Calculated properties

PBEsol gives ordered RuGe0.25Si0.75 in R3, rhombohedral (under 2 GPa pressure) an atomic volume of 13.1 A^3/atom.
r²SCAN gives zinc-blende HgTe (uniaxial strain ∥ [111]: +1%) (remark: without LO-TO splitting) a highest Γ-point phonon frequency of 100 cm-1. Experimentally, HgTe (zinc blende, F-43m) has a highest zone-centre phonon of 116 cm⁻¹ (film, 1.5 K, resonant Raman scattering).
MACE-MPA-0 (machine-learned potential) gives ordered K0.5Na0.5TlI2 in P2/m, monoclinic a VRH shear modulus G of 6.01 GPa, a VRH Young's modulus of 15.64 GPa, a ν_H of 0.302, a polycrystalline P-wave velocity of 2.117 km/s, a S-wave velocity of the polycrystalline material of 1.128 km/s and an elastic Debye temperature θ_D of 107.1 K.
PET-OMat-S+D3(BJ) (machine-learned potential) gives Ca6SeS5 in P-62m, hexagonal an enthalpy of formation of -2.20 eV/atom.
PBEsol gives LiRuSb2O6 in R3, rhombohedral an enthalpy of formation of -1.30 eV/atom.
LDA gives Li2NbPO6 in R-3, rhombohedral (remark: doubtful: it includes the strain energy of another functional's geometry) an enthalpy of formation of -2.68 eV/atom.
HSE06+D3 predicts that RbTaSCl4 in C2, monoclinic has a calculated electronic band gap of 3.80 eV.
MS1 predicts that RhAgTe4 in P2/m, monoclinic has an atomic volume of 26.1 A^3/atom.
rMS-RPBEl predicts that Mg5ZnS2Se2Te2 in P1, triclinic (remark: doubtful: it includes the strain energy of another functional's geometry) has an enthalpy of formation of -1.06 eV/atom.
PET-OMAD-S (machine-learned potential) gives ordered In0.25Al0.5Ga0.25As0.5Sb0.5 in Pm, monoclinic a frequency of the lowest Γ-point optical mode (negative values denote imaginary frequencies) of 37.06 cm-1.
LDA predicts that ordered Sn0.8Si0.2S0.8Se1.2 in P3m1, trigonal (remark: doubtful: it includes the strain energy of another functional's geometry) has an enthalpy of formation of -0.37 eV/atom.
PBEsol gives Hg2MnZnS2Se2 in P1, triclinic a S-wave velocity of the polycrystalline material of 1.625 km/s and an elastic Debye temperature θ_D of 189.4 K.